PET-OMAD-S (machine-learned potential) predicts that Mo3AlC2 in P63/mmc (-2.4% biaxial strain in the (0001) plane) has an elastic strain energy of 13.45 meV atom⁻¹ and a mean biaxial stress (tension positive) of -7.584 GPa.
PBE+D3(BJ) gives W2MoNbS8 in P3m1 (remark: doubtful) a mean density of states in a window of roughly ±0.4 eV centred on E_F of 0.187 states/eV per atom.
SevenNet-0 (machine-learned potential) gives NbTaSc2Se6 in R3 (biaxially strained by +3% in the (0001) plane) an elastic strain energy of 12.24 meV atom⁻¹ and a mean biaxial stress (tension positive) of 2.748 GPa.
optB88-vdW gives WTaS2Se2 in P-6m2 a mean density of states in a window of roughly ±0.2 eV centred on E_F of 0.462 states/eV per atom.
r²SCAN+D3(BJ)-ATM gives GaAl5P6 in P31m (biaxially strained by -0.8% in the (0001) plane) a volume per atom of 20.1 Å³/atom.
r2SCAN predicts that NaKH2S2 in Pm (biaxially strained by -1.5% in the (001) plane) has a static relative permittivity of 10.9.
PBE+D3(BJ) predicts that Pt3TaSe8 in P2/m (+3.6% biaxial strain in (100), no Poisson relaxation) has a calculated band gap of 0.00 eV.
WC predicts that Co2GeSi in P4/mmm (same cell size and shape as Ru2GeSi) has a net spin moment of 0.34 μ_B/atom.
MACE-MPA-0 (machine-learned potential) gives HgCdTm4S8 in F-43m a volume per atom of 25.3 Å³/atom.
PBEsol predicts that YNbO4 in P21 has an enthalpy of formation of -3.17 eV per atom.
PBEsol predicts that NbTaC2 in P-6 (same cell size and shape as TaNbN2) has a nearest-neighbor distance averaged over all atoms of 2.116 Å and an average nearest-neighbor distance at the 5-coordinate C site of 2.133 Å.
LAK gives Pd in Im-3m a volume per atom of 16.5 Å³/atom. As measured, Pd (Fm-3m) has a volume of 14.75 Å³/atom (diffraction).